Simulation summary

Q: What does r2SCAN+rVV10 give for LiHoSe2 (lithium holmium selenide) (space group R-3m)?
A: The rigidity modulus is 30 GPa and the modulus of elasticity in tension is 75 GPa.

Task: estimate the DFT (r2SCAN) result for CeIrZn2 (space group Cmcm).
Answer: rigidity modulus 42 GPa and modulus of elasticity in tension 112 GPa

Task: estimate the DFT (r2SCAN) result for Sr3Pd2Cu3 intermetallic (space group Cmcm).
Answer: rigidity modulus 22 GPa and modulus of elasticity in tension 57 GPa

Q: What does DFT (r2SCAN) give for Ca3Ga2O6 (space group Pmc21)?
A: The rigidity modulus is 46 GPa and the modulus of elasticity in tension is 123 GPa.

Task: estimate the r2SCAN+U result for Fe4Ti2O9 (iron titanium oxide) (space group C2/c).
Answer: rigidity modulus 71 GPa and modulus of elasticity in tension 189 GPa

Q: What does DFT (r2SCAN) give for Cu3Te2 (copper telluride) (space group P4mm)?
A: The rigidity modulus is 25 GPa and the modulus of elasticity in tension is 66 GPa.

Task: estimate the DFT (r2SCAN) result for elpasolite LuLiCs2Cl6.
Answer: rigidity modulus 13 GPa and modulus of elasticity in tension 32 GPa

Measurements on CaO2H2 (P-3m1) find a shear modulus of 20.9 GPa (single crystal, Brillouin scattering) and a Young's modulus of 51.4 GPa (single crystal, Brillouin scattering).
Task: estimate the DFT (r2SCAN) result for CaO2H2-II.
Answer: rigidity modulus 36 GPa and modulus of elasticity in tension 88 GPa

Task: estimate the DFT (r2SCAN) result for LuIrGe (lutetium iridium germanide) (space group Pnma).
Answer: rigidity modulus 77 GPa and modulus of elasticity in tension 198 GPa

Q: What does DFT (r2SCAN) give for NaLa16Cu15Sb32 (sodium lanthanum copper antimonide) (space group I-42m)?
A: The rigidity modulus is 29 GPa and the modulus of elasticity in tension is 77 GPa.

Task: estimate the DFT (r2SCAN) result for Ti3Zn3N (titanium zinc nitride) (space group Fd-3m).
Answer: rigidity modulus 101 GPa and modulus of elasticity in tension 247 GPa

Task: estimate the DFT-PBEsol result for α-ThSi2-type LaSi2 (space group I41/amd).
Answer: rigidity modulus 38 GPa and modulus of elasticity in tension 100 GPa

Q: What does DFT (r2SCAN) give for Ti5NbC6 (titanium niobium carbide) (space group C2/m)?
A: The rigidity modulus is 204 GPa and the modulus of elasticity in tension is 490 GPa.

Task: estimate the DFT (r2SCAN) result for Ru3Te8 (ruthenium telluride) (space group R-3).
Answer: rigidity modulus 48 GPa and modulus of elasticity in tension 115 GPa

Task: estimate the DFT (r2SCAN) result for CaHf2P3 (calcium hafnium phosphide) (space group P-3m1).
Answer: rigidity modulus 74 GPa and modulus of elasticity in tension 179 GPa

Task: estimate the r2SCAN+rVV10 result for RbCdBr3 (rubidium cadmium bromide) (space group Pnma).
Answer: rigidity modulus 11 GPa and modulus of elasticity in tension 28 GPa